r2SCAN predicts that Ag1 Mg1 Sr2 [Amm2, No. 38] (remark: without LO-TO splitting) has a top optical phonon of 202 cm⁻¹.
PBEsol predicts that Cd2 Pb2 S3 Se1 [R-3m, No. 166] ([1-100]–[0001] shear strain: +3.6%) (remark: without LO-TO splitting) has a top optical phonon of 245 cm⁻¹.
LDA gives Ag7 Ir1 [Fm-3m, No. 225] (remark: without LO-TO splitting) a top optical phonon of 217 cm⁻¹.
r²SCAN+D4 gives O2 Si1 [C2221, No. 20] (remark: without LO-TO splitting) a top optical phonon of 1262 cm⁻¹. In experiments on O2 Si1 (rutile (stishovite), P42/mnm), the highest zone-centre phonon is 967 cm⁻¹ (Raman scattering).
PBEsol gives D022 MoNi3 (remark: without LO-TO splitting) a top optical phonon of 264 cm⁻¹.
PBEsol predicts that Ga1 Mn2 W1 [Fm-3m, No. 225] (remark: without LO-TO splitting) has a top optical phonon of 277 cm⁻¹.
PET-OMat-S+D3(BJ) (machine-learned potential) predicts that 3R-InSe ([1-100]–[11-20] shear strain: +2.25%) (remark: without LO-TO splitting) has a top optical phonon of 221 cm⁻¹. When unstrained InSe (gamma (layered), R3m) is measured, the highest zone-centre phonon is 227 cm⁻¹ (Raman).
PBEsol gives O3 Sb1 Y1 [R3m, No. 160] (external pressure of 1.5 GPa) (remark: without LO-TO splitting) a top optical phonon of 664 cm⁻¹.
PBEsol gives Si5 Sn1 [I-4m2, No. 119] (uniaxially strained by +2.4% along [110]) (remark: without LO-TO splitting) a top optical phonon of 465 cm⁻¹.
HSE06 predicts that I3 Sn1 Tl1 [R-3, No. 148] (remark: without LO-TO splitting) has a top optical phonon of 125 cm⁻¹.
r2SCAN predicts that Au3 Cr1 [Pm-3m, No. 221] (remark: without LO-TO splitting) has a top optical phonon of 178 cm⁻¹.
LDA predicts that Cd1 S2 Sn1 [Amm2, No. 38] (cell parameters taken from PbSnS2) (remark: without LO-TO splitting) has a top optical phonon of 228 cm⁻¹.
PBE0 predicts that Al2 Ga1 In1 N4 [C2/m, No. 12] (external pressure of 8 GPa) (remark: without LO-TO splitting) has a top optical phonon of 747 cm⁻¹.
HSE06 gives CaMg2H6 [P4/mmm] (remark: without LO-TO splitting) a top optical phonon of 1773 cm⁻¹.
AM05 predicts that Cu1 La1 Y1 Zn1 [F-43m, No. 216] (cell parameters taken from LaYAgZn) (remark: without LO-TO splitting) has a top optical phonon of 136 cm⁻¹.
PBEsol gives Al1 C2 Mg1 Mo4 [P-6m2, No. 187] (remark: without LO-TO splitting) a top optical phonon of 652 cm⁻¹.
PET-MAD-S 1.6 (machine-learned potential) gives Cd2Mg3S2Te3 [R3m] (+2% biaxial strain in the (0001) plane, other dimensions held) (remark: without LO-TO splitting) a top optical phonon of 305 cm⁻¹.
LDA predicts that VWMoRu [F-43m] (remark: without LO-TO splitting) has a top optical phonon of 240 cm⁻¹.
r2SCAN gives ordered ZnSe0.5Te0.5 [Pmn21, No. 31] (remark: without LO-TO splitting) a top optical phonon of 213 cm⁻¹.
CHGNet 0.3.0 (machine-learned potential) gives InGaO3 II (remark: without LO-TO splitting) a top optical phonon of 569 cm⁻¹.
PBEsol gives anticotunnite Li2O (uniaxially strained by +1% along [010]) (remark: without LO-TO splitting) a top optical phonon of 663 cm⁻¹. When unstrained Li2O (antifluorite, Fm-3m) is measured, the highest zone-centre phonon is 520 cm⁻¹ (powder, Raman spectroscopy).
PBEsol predicts that ordered Mg0.5Zn0.5O [P4/nmm, No. 129] (external pressure of 4.5 GPa) (remark: without LO-TO splitting) has a top optical phonon of 580 cm⁻¹.
PBEsol predicts that F3 Rb1 Ta1 [Pm-3m, No. 221] (under biaxial strain of -0.75% in the (001) plane) (remark: without LO-TO splitting) has a top optical phonon of 451 cm⁻¹.
HSE06 predicts that Cd1 Se2 Te2 Zn3 [Pm, No. 6] (remark: without LO-TO splitting) has a top optical phonon of 206 cm⁻¹.